MgRh6As4 (magnesium rhodium arsenide) in P-6m2
functional: r2SCAN meta-GGA
highest mode slope: 3.0 cm-1/GPa
highest mode Gruneisen parameter: 2.03
least Gruneisen parameter of modes from 50 cm-1: 1.6
bulk modulus: 190 GPa

Cs1 Nb1 O8 P2 in C2/m
functional: r2SCAN meta-GGA
highest mode slope: 6.2 cm-1/GPa
highest mode Gruneisen parameter: 0.12
least Gruneisen parameter of modes from 50 cm-1: -1.1
bulk modulus: 25 GPa

layered perovskite distrontium ruthenate in I4/mmm
functional: r2SCAN meta-GGA
highest mode slope: 11.0 cm-1/GPa
highest mode Gruneisen parameter: 2.54
least Gruneisen parameter of modes from 50 cm-1: 0.67
bulk modulus: 145 GPa

HfNi4P2 (hafnium nickel phosphide) in P4_2/mnm
functional: r2SCAN meta-GGA
highest mode slope: 2.9 cm-1/GPa
highest mode Gruneisen parameter: 1.59
least Gruneisen parameter of modes from 50 cm-1: 1.59
bulk modulus: 215 GPa

Co2MnGe in Fm-3m
functional: r2SCAN meta-GGA
highest mode slope: 2.5 cm-1/GPa
highest mode Gruneisen parameter: 1.83
least Gruneisen parameter of modes from 50 cm-1: 1.83
bulk modulus: 211 GPa

Bi1 Sb1 Te3 in P2/m
functional: r2SCAN+rVV10
highest mode slope: 2.1 cm-1/GPa
highest mode Gruneisen parameter: 0.40
least Gruneisen parameter of modes from 50 cm-1: 0.2
bulk modulus: 28 GPa

Ca2Sn3O8 (calcium tin oxide) in C2/m
functional: r2SCAN meta-GGA
highest mode slope: 4.5 cm-1/GPa
highest mode Gruneisen parameter: 0.86
least Gruneisen parameter of modes from 50 cm-1: -0.3
bulk modulus: 119 GPa

MnP-type PtGe in Pnma
functional: r2SCAN meta-GGA
highest mode slope: 1.9 cm-1/GPa
highest mode Gruneisen parameter: 1.23
least Gruneisen parameter of modes from 50 cm-1: 1.23
bulk modulus: 160 GPa

ordered Hg0.4Cd0.4Zn0.2Se in I-4m2
functional: r2SCAN+rVV10
highest mode slope: 4.4 cm-1/GPa
highest mode Gruneisen parameter: 1.19
least Gruneisen parameter of modes from 50 cm-1: -1.3
bulk modulus: 56 GPa

Ge2 Mn1 O7 Sr2 in P-42_1m
functional: r2SCAN+U
highest mode slope: 9.0 cm-1/GPa
highest mode Gruneisen parameter: 0.84
least Gruneisen parameter of modes from 50 cm-1: 0.0
bulk modulus: 80 GPa

Na2Te2O7 in Imma
functional: r2SCAN meta-GGA
highest mode slope: 9.6 cm-1/GPa
highest mode Gruneisen parameter: 1.26
least Gruneisen parameter of modes from 50 cm-1: -1.3
bulk modulus: 111 GPa

NdCuW2O8 (neodymium copper tungsten oxide) in P-1
functional: r2SCAN meta-GGA
highest mode slope: 1.6 cm-1/GPa
highest mode Gruneisen parameter: 0.14
least Gruneisen parameter of modes from 50 cm-1: -4.9
bulk modulus: 80 GPa

YNi4Si in Cmmm
functional: r2SCAN meta-GGA
highest mode slope: 3.4 cm-1/GPa
highest mode Gruneisen parameter: 1.48
least Gruneisen parameter of modes from 50 cm-1: 1.02
bulk modulus: 167 GPa

monoclinic gallium(III) selenide
functional: r2SCAN meta-GGA
highest mode slope: 4.3 cm-1/GPa
highest mode Gruneisen parameter: 0.52
least Gruneisen parameter of modes from 50 cm-1: 0.0
bulk modulus: 34 GPa
experimental value: bulk modulus = 51 GPa (powder, high-pressure X-ray diffraction)

2H epsilon-gallium selenide
functional: r2SCAN+rVV10
highest mode slope: 4.6 cm-1/GPa
highest mode Gruneisen parameter: 0.39
least Gruneisen parameter of modes from 50 cm-1: -0.2
bulk modulus: 26 GPa
experimental value: bulk modulus = 28.6 GPa (the Reuss average, which is a lower bound, from measured elastic constants)

ordered In0.75Ga0.25Sb in P-43m
functional: r2SCAN+rVV10
highest mode slope: 6.5 cm-1/GPa
highest mode Gruneisen parameter: 1.54
least Gruneisen parameter of modes from 50 cm-1: 1.2
bulk modulus: 47 GPa